Simulation summary

Compound, Symmetry, measured, Method, Remark, Result
L12 Ni3Sn, -, -, DFT-r2SCAN, "doubtful: the average over energy may be far from the value at the Fermi level itself, and can even change the other way", density of states within about 0.2 eV of the Fermi level 0.673 states/eV per atom
rock-salt NaCl, Fm-3m, volume = 22.19 Å³/atom (diffraction), DFT-PBEsol, -, volume 22.0 Å³/atom